{"formula": "CaPbZr2O6", "sg": "I-42m", "case": "on the lattice of SrPbZr2O6", "xc": "RPBE", "calculated energy gap [eV]": 3.37}
{"formula": "PdCu3InBi", "sg": "P-6m2", "xc": "BLYP", "calculated energy gap [eV]": 0.00}
{"formula": "Si2CGe", "sg": "I-42d", "case": "-0.75% biaxial strain in the (100) plane", "xc": "PBE0@PBE", "calculated energy gap [eV]": 1.60}
{"formula": "Sn2SbVO6", "sg": "Pmm2", "xc": "revPBE", "calculated energy gap [eV]": 0.00}
{"formula": "Sc4InN5", "sg": "I4/mmm", "case": "+3% uniaxial strain along [110], other dimensions held", "xc": "PBE", "calculated energy gap [eV]": 0.21}
{"formula": "CuPt-ordered Ga2PAs", "sg": "R3m", "case": "on the lattice of Al2PAs", "xc": "LDA", "calculated energy gap [eV]": 0.86, "observed": "unstrained Ga2PAs (alloy, F-43m): band gap = 2.0 eV (300 K)"}
{"formula": "CsInPb2F6", "sg": "R3", "xc": "PBE", "calculated energy gap [eV]": 3.60}
{"formula": "ZrSnGe4Si2O16", "sg": "Cm", "xc": "optB88-vdW", "calculated energy gap [eV]": 1.95}
{"formula": "TiW", "sg": "P21/m", "case": "+1.5% biaxial strain in the (001) plane", "xc": "PBEsol", "calculated energy gap [eV]": 0.00}
{"formula": "germanium nitride", "sg": "I-43d", "xc": "HSE06", "calculated energy gap [eV]": 2.96}
{"formula": "Cs2CdTe2O6", "sg": "R-3m", "xc": "HSE06@PBE", "calculated energy gap [eV]": 4.79}
{"formula": "Zn2PI", "sg": "P3m1", "xc": "r2SCAN+D3(BJ)", "calculated energy gap [eV]": 1.25}
{"formula": "ZnGaAlSe4", "sg": "I-4", "case": "at 1 GPa", "xc": "HSE06@PBE", "calculated energy gap [eV]": 2.96}
{"formula": "Ba2ScTaO6", "sg": "P4/mmm", "xc": "HSE06", "calculated energy gap [eV]": 2.37, "observed": "Ba2ScTaO6 (Fm-3m): band gap = 4.66 eV (powder, diffuse reflectance)"}
{"formula": "SnHg2SeTe2", "sg": "P-3m1", "xc": "TPSS", "calculated energy gap [eV]": 0.00}
{"formula": "Ca2ZrTiO6", "sg": "P4/mmm", "case": "on the lattice of Pb2ZrTiO6", "xc": "HSE06", "calculated energy gap [eV]": 3.81}